Experiment gives AgGaS2 (Pna21) a band gap of 2.7 eV (nanostructure, 295 K, optical absorption). HISS predicts that the orthorhombic AgGaS2(010) surface (4.0-Å-thick slab) has a calculated min. direct gap of 4.036 eV.
Experiment gives bulk Te (P3221) a band gap of 0.33 eV. HSE06 gives the Te(0001) surface [P3121, no. 152] (6.0-Å-thick slab) a calculated min. direct gap of 1.159 eV.
PBEsol gives the KCl2(010) surface [C2/m, no. 12] (4.3-Å-thick slab) a calculated min. direct gap of 2.724 eV.
HSE06 predicts that the (110) surface of RbAgC2 [P4/mmm] (9.5 Å film) has a calculated min. direct gap of 3.630 eV.
HSEsol+SOC gives the (100) surface of FrCdP [P4/nmm] (11.2 Å film) a calculated min. direct gap of 0.668 eV.
In experiments on PbO (P4/nmm), the smallest direct gap is 2.84 eV (300 K, optical absorption). rev-vdW-DF2 predicts that PbO [Pnma] has a calculated min. direct gap of 1.778 eV.
HSEsol predicts that LiCaBi [Pnma, no. 62] has a calculated min. direct gap of 0.974 eV.
vdW-DF-cx gives the ordered Mg0.5Cd0.5S0.5Se0.5(010) surface [Pmc21, no. 26] (21.5-Å-thick slab) a calculated min. direct gap of 1.698 eV.
HSE06 predicts that the (110) surface of BaMgH4 [Cmcm] (3.9 Å film) has a calculated min. direct gap of 3.864 eV.
PBEsol predicts that the AcHO2(100) surface [P21/m, no. 11] (4.3-Å-thick slab) has a calculated min. direct gap of 3.155 eV.
HSE06 gives a (110) film of Fr2Se (about 15 Å thick, with K for the outermost Fr) a calculated min. direct gap of 2.101 eV.
HSE06 predicts that a (100) thin film of BeZn2Te3 (thickness ≈ 8 Å, indexed as {110} in the underlying cubic cell) has a calculated min. direct gap of 2.843 eV.
HSE06 gives ZnSb2 [P21/c, no. 14] a calculated min. direct gap of 0.879 eV.
PBEsol predicts that RbNbCl6 [R-3, no. 148] has a calculated min. direct gap of 2.264 eV.
HSE06 predicts that the GaNbO4(110) surface [I41md, no. 109] (9.3-Å-thick slab) has a calculated min. direct gap of 4.178 eV.
HISS+SOC gives the Rb2CdSbH(010) surface [P21/m, no. 11] (4.7-Å-thick slab) a calculated min. direct gap of 1.782 eV.